DFT results

| Crystal | Symmetry | System | measured | Theory | Remark | Calculated band gap [eV] |
|---|---|---|---|---|---|---|
| ScN | P6$_3$mc, hexagonal | at the lattice parameters of InN | unstrained ScN (rock salt, Fm-3m): band gap = 1.2 eV (ARPES) | HSE06 | - | 4.09 |
| SnO | - | 2D sheet | - | RPBE | - | 2.11 |
| OsRu$_3$As$_8$ | C2/m, monoclinic | at the lattice parameters of OsRu$_3$P$_8$ | - | HSEsol | doubtful: the step to a band edge, which was taken from another method's bands, may not hold here | 1.08 |
| ordered Si$_{0.5}$Ge$_{0.5}$ | I$\bar{4}$m2, tetragonal | under uniaxial strain of +3% in the [110] direction | Si0.5Ge0.5 (alloy, amorphous): optical gap = 1.45 eV (film, hydrogenated a-Si,Ge:H, about 50 at.% Ge, glow discharge, Tauc plot) | WC | - | 0.19 |
| ZrO2 | P42/nmc | - | band gap = 5.8 eV (tetragonal) | r2SCAN+SOC | - | 4.60 |
| ordered Cd$_{0.2}$Zn$_{0.8}$O | R3m, rhombohedral | at the lattice parameters of MgZn$_4$O$_5$ | - | BLYP | - | 0.35 |
| ordered KCl$_{0.5}$Br$_{0.5}$ | P4mm, tetragonal | - | - | PBE | - | 4.03 |
| Ge$_2$Sb$_2$SeTe$_4$ | Cm, monoclinic | (001) plane strained biaxially by -1.6% | Ge2Sb2SeTe4 (alloy, R-3m): band gap = 0.59 eV (film, FTIR reflectance and ellipsometry) | PBEsol | - | 0.00 |
| α-MnTe | P63/mmc | - | optical gap = 1.3 eV (B8) | r²SCAN | - | 0.68 |
| GaB$_2$N$_2$P | P3m1, trigonal | at the lattice parameters of AlB$_2$N$_2$P | - | r²SCAN | - | 1.08 |
| NbTiMoN$_3$ | Amm2, orthorhombic | (001) plane strained biaxially by -0.8% | - | LAK | - | 0.00 |
| Cs$_2$GeSnBr$_2$Cl$_4$ | I4/mmm, tetragonal | - | - | HSE06@PBE | - | 1.07 |
| ordered Hf$_{0.5}$Zr$_{0.5}$O$_2$ | P$\bar{4}$m2, tetragonal | - | - | HSE06@PBE | - | 6.29 |
| Ge$_2$ZrTiO$_6$ | R3m, rhombohedral | under uniaxial strain of +2.4% in the [0001] direction | - | WC | - | 2.40 |
| ScCu$_2$InO$_4$ | P$\bar{3}$m1, trigonal | (0001) plane strained biaxially by +2% | - | WC | - | 0.71 |
| PtSO | R3m | - | - | HSE06 | - | 2.32 |
| CaY$_2$CrO$_6$ | R$\bar{3}$, rhombohedral | (0001) plane strained biaxially by -3% | - | PBE | - | 0.00 |
| Sr2ZrRuO6 | I4/m | - | - | optB86b-vdW | - | 0.00 |
| C54 TiSi$_2$ | - | under uniaxial strain of -2.4% in the [010] direction | unstrained TiSi2 (face-centred orthorhombic, Fddd): band gap = 0 eV (a metal, no gap) | PW91 | - | 0.00 |
| ordered Si$_{0.5}$Sn$_{0.5}$ | R$\bar{3}$m, rhombohedral | - | - | HSE06 | - | 0.97 |
| RbScPBr | R3m, rhombohedral | - | - | PBEsol | - | 2.04 |
| Zn$_3$As$_2$ | Ia$\bar{3}$, cubic | (001) plane strained biaxially by +1% | unstrained Zn3As2 (phase not stated): band gap = 0.9 eV | PBE+D3(BJ) | - | 0.00 |
| ZrSiO4 | I-4m2 | - | ZrSiO4 (I41/amd): band gap = 7.1 eV (estimate from synchrotron-excited luminescence spectra) | GW (G0W0 from PBE) | - | 5.40 |
| Pb$_2$FeNbO$_6$ | P4/mmm, tetragonal | (001) plane strained biaxially by -1.6% | unstrained PbFe0.5Nb0.5O3 (perovskite, Cm): band gap = 2.55 eV (powder, UV-Vis spectroscopy) | SCAN | - | 0.00 |